First-principles data

Compound & Symmetry & System & Functional & Remark & Calculated energy band gap [eV] & measured \\
\hline
NiGa$_{2}$S$_{4}$ (nickel thiogallate) & No. 12 & - & DFT-HSE06 & - & 1.80 & NiGa2S4 (P-3m1): band gap 1.6 eV (0 K, indirect absorption edge against temperature) \\
Ge$_{3}$S$_{2}$Se$_{4}$ & No. 164 & - & DFT (LDA) & - & 0.00 & - \\
V$_{2}$Si & No. 140 & - & DFT (LDA) & - & 0.00 & - \\
CdB$_{2}$GeO$_{6}$ & No. 148 & - & SCAN+rVV10 & - & 4.15 & - \\
ordered Cd$_{0.25}$Zn$_{0.75}$Se & No. 115 & -1.5% (110) biaxial strain & DD-r2SCANH & - & 2.37 & Cd0.25Zn0.75Se (alloy, F-43m): band gap 2.46 eV (film, 15 K, photoluminescence) \\
BeHgZnS3 & Imm2 & - & HSE12s & - & 2.42 & - \\
CrAs2 & Pnnm & - & N12-SX & not the ground state & 0.56 & - \\
Pb$_{2}$SnTa$_{9}$ & No. 12 & - & DFT-HSE06 & - & 0.00 & - \\
In (indium metal) & No. 166 & - & vdW-DF-C09 & - & 0.00 & In (I4/mmm): band gap 0 eV (a metal, no gap) \\
Sn$_{2}$Ir$_{4}$Cu$_{3}$ & No. 164 & - & DFT-HSE06 & - & 0.00 & - \\
Al$_{2}$Cu$_{2}$Ag & No. 156 & - & DFT-r2SCAN & - & 0.00 & - \\
MgLi$_{2}$GeTe$_{4}$ & No. 82 & -1% (001) biaxial strain & HLE17 & - & 1.52 & - \\
Sr2HfPtO6 & C2/m & - & r2SCAN+D3(BJ)-ATM & - & 2.20 & - \\
TiNi (titanium nickelide) & No. 129 & - & DFT-HSE06 & - & 0.00 & TiNi (austenite, Pm-3m): band gap 0 eV (metallic, no gap) \\
SnZrBa$_{2}$O$_{6}$ & No. 123 & - & rSCAN & - & 3.07 & BaZr0.5Sn0.5O3 (alloy, Pm-3m): band gap 4.2 eV (UV-vis diffuse reflectance at room temperature) \\
CdMgS2 & R3m & - & DFT-HSE06 & - & 2.78 & - \\
TiZrNi$_{2}$O$_{6}$ & No. 146 & - & DFT-r2SCAN & - & 2.37 & - \\
francium silver copper selenide (FrAgCu$_2$Se$_2$) & #12 & - & TM & - & 1.46 & - \\
BAlPSb & No. 160 & - & DFT-PBEsol & - & 0.62 & - \\
TiZrHfSe$_{6}$ & No. 149 & - & DFT-r2SCAN & - & 0.32 & - \\
TiSc$_{4}$O$_{4}$ & No. 87 & constrained to the Sc$_{4}$TiN$_{4}$ lattice & PBEsol+DMFT & - & 0.00 & - \\
Ni$_{2}$CaSi & No. 166 & - & M06-SX & - & 0.00 & - \\
ordered ZrIn$_{0.5}$Al$_{0.5}$ & No. 123 & -0.5% (100) biaxial strain & SCAN & - & 0.00 & - \\
Hg$_{4}$CdS$_{4}$Se & No. 160 & - & r2SCAN+rVV10 & - & 0.00 & - \\